When In7P4As3 (space group Cm) is calculated with PBE0@PBE, the computed Eg is 1.47 eV. We ran HSE06@PBE on In4Se3S (space group P3m1) and found that its computed Eg is 1.02 eV. We ran DFT (LDA) on SnGeBi4S8 (space group C2/m) and found that its computed Eg is 0.46 eV. We ran PW91 on Pd6Si2Ge (space group P3) and found that its computed Eg is 0.00 eV. When KMnP (space group P4/nmm) ((001) biaxial strain, ε = -1.5%) is calculated with DFT-PBE (remark: not the ground state), the computed Eg is 0.00 eV. We ran DFT-r2SCAN on HfSnO4 (space group C2/m) and found that its computed Eg is 3.15 eV. When Co3Ni2Si10 (space group C2/m) is calculated with DFT-r2SCAN, the computed Eg is 0.00 eV. When WVSSe3 (space group P3m1) is calculated with DFT-r2SCAN, the computed Eg is 0.00 eV. When SnGe2SiO8 (space group P-1) is calculated with r²SCAN+rVV10, the computed Eg is 2.55 eV. We ran DFT-HSE06 on a 2D sheet of Sn2Ge2P2IBr (-0.75% in-plane biaxial strain) and found that its computed Eg is 1.31 eV. When In2GaP3 (space group Cc) is calculated with PBE+D3, the computed Eg is 1.17 eV. We ran PBE+D2 on SbBN2 (space group P3m1) and found that its computed Eg is 0.00 eV. When SrCaRu2O6 (space group Amm2) (-0.8% uniaxial strain along [001]) is calculated with DFT-PBEsol, the computed Eg is 0.00 eV. When HfTa2MoC4 (space group R3m) is calculated with DFT-r2SCAN, the computed Eg is 0.00 eV. When HfZrV2Si4 (space group Pmm2) is calculated with DFT (LDA), the computed Eg is 0.00 eV. When BaSrZrSnO6 (space group F-43m) is calculated with HSE06@PBE, the computed Eg is 6.12 eV. We ran DFT-r2SCAN on ordered W0.75Mo0.25S2 (space group Imm2) (under biaxial strain of +2% in the (010) plane, other dimensions fixed) and found that its computed Eg is 0.79 eV. Measurements on W0.75Mo0.25S2 (alloy, P63/mmc) find a band gap of 2.27 eV (1 layer, 300 K, scanning tunnelling spectroscopy). When YSc2Ga3N6 (space group C2) is calculated with DFT-PBEsol, the computed Eg is 1.35 eV. When Al3B5N8 (space group Pmm2) is calculated with HSE06@PBE, the computed Eg is 4.26 eV. When a 2D sheet of Ba3SnO4 is calculated with LAK, the computed Eg is 0.41 eV. When BiCuSeO (space group P4/nmm) (-1% biaxial strain in the (110) plane) is calculated with DFT-PBEsol, the computed Eg is 0.28 eV. Experiment gives unstrained BiCuSeO (ZrSiCuAs type, P4/nmm) a band gap of 0.8 eV (indirect). When ordered AlAs0.5Sb0.5 (space group P-4m2) ((001) biaxial strain, ε = -1%) is calculated with DFT-HSE06, the computed Eg is 1.40 eV. We ran r²SCAN0 on LuScZr2O7 (space group Imma) and found that its computed Eg is 4.60 eV. We ran revPBE on TlGaSeTe (space group C2) and found that its computed Eg is 0.19 eV.